Calculated properties

- Ba₂Se₃ (space group #12): diffusion Monte Carlo on cohesion (with LDA's fixed nodes, against r2SCAN+rVV10) ΔE_coh (DMC − DFT) -0.23 eV per atom
- (111)-oriented A15 IrMo₃ surface: LDA vacuum work function 4.59 eV
- Fe₇Ni₃ (space group #12): r2SCAN atomic volume 11.5 Å³/atom
- B₃O₆Sc (space group #5): r2SCAN shear modulus G 26 GPa, elastic modulus (E) 70 GPa
- alpha-PbO2-type GeO₂: HSE06 theoretical bandgap energy 3.98 eV [experiment: GeO2 (rutile, P42/mnm): band gap = 4.68 eV]
- alpha-MnMoO4-type CrO₄V: r2SCAN+U largest local moment 2.34 μ_B, saturation magnetization 0.00 T, ferromagnetic stabilization energy relative to the lowest competing magnetic order -3 meV per magnetic atom [experiment: CrO4V (Cmcm): ordered moment = 2.1 μB (powder, for Cr, 4.2 K, low-resolution neutron diffraction)]
- Ba₂O₄Y (space group #139): r2SCAN largest local moment 0.34 μ_B, saturation magnetization 0.09 T, abs(P(E_F)) 30 %, ferromagnetic stabilization energy relative to the lowest competing magnetic order 6 meV per magnetic atom
- (112)-oriented BCe₂Pt₂Rh₄ surface (space group #123): r2SCAN surface energy γ 1.72 J/m²
- Sr4Bi2O (space group I4/mmm): r2SCAN+rVV10 theoretical direct band gap 1.38 eV
- ClH phase III: diffusion Monte Carlo on cohesion (with LDA's fixed nodes) diffusion Monte Carlo cohesive energy 2.43 eV per atom
- AlSiCN (space group Pmc21): HSE06 theoretical bandgap energy 3.88 eV
- Al₅Co₆Mn (space group #65): r2SCAN net magnetization 0.00 μ_B/atom